DFT results

Task: estimate the r2SCAN+D3(BJ)-ATM result for SnBa₄Ge₃O₁₂ [P1] (remark: doubtful: it includes the strain energy of another functional's geometry).
Answer: ΔHf -2.5 eV/atom

Task: estimate the MS-B86bl result for ScSb₂ [I4/mcm].
Answer: DOS within ~0.2 eV of EF 0.657 states/eV per atom

Q: What does r2SCAN+D3(BJ) give for VTaHfC₂ [C2]?
A: The DOS within ~0.4 eV of EF is 0.343 states/eV per atom and the ΔH_mix relative to HfV₂C₂ (Immm) and HfTa₂C₂ (Immm) is 38.05 meV/atom.

Task: estimate the PBEsol result for BeNaAs [P6̄m2] (remark: doubtful).
Answer: lowest Γ-point phonon frequency excluding acoustic modes (imaginary reported as negative) 135.6 cm^-1, average high-frequency dielectric constant 7.761 and static refractive index n(0) averaged over directions 2.786

Task: estimate the LDA result for FeSi [Pm-3m] (+2% biaxial strain in the (110) plane, other dimensions held) (remark: without LO-TO splitting).
Answer: highest phonon wavenumber at q = 0 (without LO–TO splitting) 322 cm^-1
In experiments on unstrained FeSi (cubic B20, P213), the highest zone-centre phonon is 436 cm⁻¹ (Raman scattering).

Task: estimate the EAM (force field) result for AgW₅ [Cmmm] (+2% biaxial strain in the (001) plane, other dimensions held).
Answer: lowest Γ-point phonon frequency excluding acoustic modes (imaginary reported as negative) 110.0 cm^-1

Q: What does PET-OMAD-S (machine-learned potential) give for Zn₂Ag₄Si₂Se₃S₅ [P1]?
A: The V/N is 21 Å3/atom.

Q: What does PBEsol+D3 give for Ag₃LiI₄ [I4̄2m] (+1% biaxial strain in the (001) plane)?
A: The strain energy is 0.197 meV/atom and the average in-plane stress (σxx + σyy)/2 (tensile > 0) is 0.093 GPa.